First-principles data

MoSi2-type PdZr2 / PBEsol / maximum-to-minimum directional resistivity ratio 1.09 / electron-phonon resistivity at 300 K along the direction of highest conductivity 19.89 μΩ-cm / ρ(300 K) for 8 nm × 8 nm wire 36.7 μΩ-cm
ScOF in P21/m / HSE06, on the structure from r2SCAN, of the electrons alone, at long wavelengths / birefringence Δn calculated with HSE06 0.160 / refractive index n (HSE06) 1.808
Li3S2 in P21/c, #14, gap: HSE06, wavelength: 330, thickness: 500 / r2SCAN with independent particles and HSE06's gap / polarization-dependent absorption edge shift 0.31 eV / linear absorption coefficient at a wavelength of 330 nm 3.01 per μm / maximum theoretical power conversion efficiency (PCE) of a solar absorber layer 500 nm thick 1.1 % / independent-particle electronic dielectric constant 4.00 / Abbe number 20.2
CrB-type niobium monoboride / r2SCAN / photon-energy span of the hyperbolic band 0.00 eV / C* (CIE L*C*h) 8 / lightness index L* 77 / a* 2 / b* 8 / smallest eigenvalue of the plasma frequency tensor 4.19 eV
BiPbLiF8 in I-4, #82 / r2SCAN, static, by perturbation theory / static SHG d_max (parallel polarizations) 5.07 pm/V / powder-averaged static SHG coefficient 3.71 pm/V
WB2Se3S in P3m1, #156 / rev-vdW-DF2 / ΔHf -0.40 eV atom⁻¹
PtGeP in P213, #198 / r2SCAN / magnetic moment 0.00 μ_B/atom
SrIn2 in P63/mmc / r2SCAN+rVV10 / solar absorptivity of a planar surface 40 % / plasmonic FOM (−Re ε/Im ε) at 1064 nm 0.00 / reflectance R at λ = 1064 nm 54 % / visible light transmittance of a film 10 nm thick 14 % / difference in reflectivity between polarization directions at a wavelength of 1064 nm 5 points / Ep,mid/Ep,max of the three principal plasma energies 1
Ti4CdInC2 in P-6m2 / r2SCAN / ρ_calc 6.14 g/cm^3 / E_coh 5.39 eV atom⁻¹ / electronic density of states at the Fermi level N(EF) 0.397 per eV per atom
Cs3Ge3BrCl8 in Amm2, #38 / HSE06 / calculated energy band gap 1.79 eV
SrBeO2 in R-3c / r2SCAN, averaged at 300 K / mean hole effective mass mh* 4.28 m_e
Bi2SrS4 in R-3m, #166 / r2SCAN (remark: without LO-TO splitting) / highest optical phonon frequency at Γ 266 1/cm
CuYBaSe3 in Cmcm, #63 / r2SCAN+rVV10, averaged at 300 K / mean hole effective mass mh* 0.74 m_e
sodium monouranate (Na2UO4) in Pbam, #55 / r2SCAN / volume per atom 13.8 Å^3/atom [experiment: Na2UO4 (Pccn): volume 14.49 Å³/atom (diffraction)]
TaVC2 in R-3m, wavelength: 633, thickness: 10 / PBEsol / mean absorption cross section per unit volume of a small sphere in water at wavelengths from 400 to 700 nm 13.2 μm² per μm³ / mean absorption cross section per unit volume of a small sphere in water at wavelengths from 700 to 1350 nm 6.5 μm² per μm³ / mean imaginary relative permittivity ε″ due to interband transitions in the 800–2500 nm range 37.7
lithium platinate (Li2PtO3) in C2/m, #12, temperature: 300 / r2SCAN / maximum directional lattice thermal conductivity at 300 K from the Boltzmann transport equation with r2SCAN 4.73 W/m·K / lattice thermal conductivity along the least conductive direction at 300 K (BTE, r2SCAN) 2.92 W/m·K / κph anisotropy ratio (max/min, 300 K, r2SCAN-BTE) 1.62 / κL (avg., isotopically pure, 300 K, r2SCAN-BTE) 4.11 W/m·K / r2SCAN Boltzmann-equation mean phonon linewidth relative to frequency at 300 K 5.4 % / phonon mean free path at 50% cumulative lattice thermal conductivity at 300 K (BTE, r2SCAN) 17.8 nm